Q: What does DFT (r2SCAN) give for InGaAlSb3 (Imm2)?
A: The volume is 31.1 Å³/atom.

Task: estimate the DFT (r2SCAN) result for ordered Sn$_{0.2}$Ge$_{0.8}$S$_{0.4}$Te$_{0.6}$ (Cm).
Answer: mean electron mass 0.24 m_e

Task: estimate the DFT (r2SCAN) result for BaAu$_2$Al$_3$ (P6/mmm).
Answer: density of states within about 0.2 eV of the Fermi level 0.356 states/eV per atom, Drude plasma energy (mean over directions) 5.772 eV, Drude plasma energy (in the basal plane) 5.428 eV, Drude plasma energy (along c) 6.405 eV, resistivity times mean free path, ρλ (mean over directions) 13.60 10⁻¹⁶ Ω m² and resistivity times mean free path, ρλ (in the basal plane) 14.24 10⁻¹⁶ Ω m²

Task: estimate the SevenNet-0 (machine-learned potential) result for Sr$_3$AlO (Pm-3m).
Answer: energy of formation -1.19 eV/atom

Task: estimate the PBEsol+SOC result for MnFe2Ni (R-3m).
Answer: calculated band gap 0.00 eV

Task: estimate the DFT-PBEsol result for MoRu$_2$IrAl$_2$ (I4mm).
Answer: volume 13.6 Å³/atom

Task: estimate the DFT-PBEsol result for wolframite-type InVO4 (P2/c) (remark: without LO-TO splitting).
Answer: top optical phonon 805 cm-1
Measurements on InVO4 (Cmcm) find a highest zone-centre phonon of 918 cm⁻¹ (Raman).

Task: estimate the rVV10 result for Zr$_3$S$_2$Se$_2$Te$_2$ (P3m1).
Answer: energy of formation -1.28 eV/atom